Simulation summary

formula	symmetry	case	method	remark	result	experiment
beta-calcium	-	-	PBEsol	-	density of states within about 0.2 eV of the Fermi level 1.693 states/eV per atom; mean Fermi velocity 2.982 10⁵ m/s; energy relative to the fcc structure 13.98 meV/atom	-
4H-zinc sulfide	-	ε_[11-20] = +2%, uniaxial	PBEsol	-	volume 19.4 Å³ per atom	unstrained ZnS (4-layer polytype, P63mc): volume 19.81 Å³/atom (diffraction)
As5 Ga1 In4	Imm2	-	PET-OMAD-S+D3(BJ) (machine-learned potential)	-	elastic Debye temperature 241.3 K	-
AlB2N3	Imm2	-	HSE06	-	calculated band gap 4.43 eV	-
As5 P3	P3m1	ε_[11-20] = +1%, uniaxial	rev-vdW-DF2	-	density of states within about 0.2 eV of the Fermi level 0.151 states/eV per atom	-
Au1 Cu1 I4 Rb1 Tl1	C2	ε_[100] = -0.5%, uniaxial	PET-OMat-S (machine-learned potential)	without LO-TO splitting	highest zone-center phonon frequency 242 cm⁻¹	-
Ag2 Pd1 Y3	C2/m	-	r²SCAN	-	volume 23.0 Å³ per atom	-
Cd1 Se1 Te3 Zn3	Amm2	-0.5% (010) biaxial strain	r²SCAN	-	longest distance from Cd to its first shell of neighbours 2.804 Å; strain normal to the (010) plane 0.393 %	-
Pb1 S1 Se1 Sn1	R3m	-3% (0001) biaxial strain	rSCAN	-	volume 26.1 Å³ per atom	-
1T-VSe2	P-3m1	+3% shear strain between [1-100] and [11-20]	LDA	doubtful; without LO-TO splitting	highest zone-center phonon frequency 364 cm⁻¹	-
sodium digermanate	C2/m	-	PBEsol	-	bulk modulus 65 GPa	-
Ba1 O1 Te1 Zn1	P63mc	-	SCAN	-	formation energy -1.83 eV per atom	-
As2 Ga5 In1 P4	P1	-	HSE06	-	mean electron effective mass 0.11 electron masses	-
O6 Pt1 Sr1 W1	P312	-	r²SCAN	-	lattice constant a 5.254 Å; lattice constant c 5.322 Å; density 7.344 g/cm³; mean distance to the nearest neighbour 2.003 Å	-
As2 Bi1 Cs1 Zn4	P4/mmm	under an applied pressure of 2 GPa	PBEsol	-	calculated band gap 0.00 eV	-
As2 Se4 Sr1	P1	-	optB88-vdW	-	volume 29.6 Å³ per atom	-
Cd2 Mg2 S1 Se3	P3m1	-	PBEsol	-	elastic constant C13 38.05 GPa; elastic constant C33 78.72 GPa; elastic constant C44 13.68 GPa; Poisson's ratio (Hill average) 0.366; longitudinal speed of sound in a polycrystal 4.113 km/s; transverse speed of sound in a polycrystal 1.888 km/s	-
Al1 As3 Ga3 P1	Pmm2	+3% (001) biaxial strain	HSE06	-	calculated band gap 1.46 eV	-
Ni3 Sb1	I4/mmm	-	r²SCAN	-	density of states within about 0.2 eV of the Fermi level 0.727 states/eV per atom; mean Fermi velocity 4.069 10⁵ m/s; Drude plasma energy (mean over directions) 5.372 eV; Drude plasma energy (in the basal plane) 5.023 eV; Drude plasma energy (along c) 6.008 eV; resistivity times mean free path, ρλ (mean over directions) 7.897 10⁻¹⁶ Ω m²	-
Ba1 Ca2 Ni4 Si4 Sr1	I4mm	-	PBEsol	-	volume 21.1 Å³ per atom	-
Ta3 W1	Cmmm	-	PET-MAD-S 1.6 (machine-learned potential)	-	lowest optical phonon at the zone centre (negative if imaginary) 57.12 cm⁻¹	-
K2NaLiZn2Te4	C222	-	LDA	-	volume 27.6 Å³ per atom	-
rhombohedral lanthanum ferrite	R-3c	-	LDA+U	-	net magnetic moment 1.00 μB per atom	LaFeO3 (orthorhombic perovskite, Pnma): saturation moment per atom 0.0088 μB (single crystal, in a saturating field, weak ferromagnetic moment of canted antiferromagnet, bulk)
Cu2 Ir1	P-3m1	-	rSCAN	-	density of states within about 0.2 eV of the Fermi level 0.682 states/eV per atom; mean Fermi velocity 4.313 10⁵ m/s	-
magnesium cyanamide	R-3m	-1% (11-20) biaxial strain	SevenNet-0 (machine-learned potential)	-	energy relative to the unstrained cell 1.761 meV/atom; mean in-plane stress, positive in tension -2.543 GPa	-
Al1 Ca1 Ga1 S2 Se2	P21	+1.6% (010) biaxial strain	LDA	-	energy relative to the unstrained cell 4.482 meV/atom; mean in-plane stress, positive in tension 1.867 GPa	-
LaYCu2Ga6	Amm2	-	PBEsol	-	bulk modulus 92 GPa	-
Pb2 S1 Se1	I41/amd	under an applied pressure of 3 GPa	r²SCAN	-	volume 26.7 Å³ per atom	-
In1 V2 Zn5	C222	-	r²SCAN	-	density of states within about 0.2 eV of the Fermi level 0.343 states/eV per atom; spin polarisation near the Fermi level -87.52 %; largest spin moment on one atom 2.250 μB	-
Rh1 Ta1	P4/mmm	lattice fixed to that of TaPt	HSEsol	-	density of states within about 0.2 eV of the Fermi level 0.609 states/eV per atom; mean Fermi velocity 8.550 10⁵ m/s	-
Au1 Ir3	R-3m	+1% (0001) biaxial strain	SevenNet-0 (machine-learned potential)	without LO-TO splitting	highest zone-center phonon frequency 145 cm⁻¹	-
MoCuPt	I4mm	-	r²SCAN	doubtful	Drude plasma energy (along c) 4.123 eV	-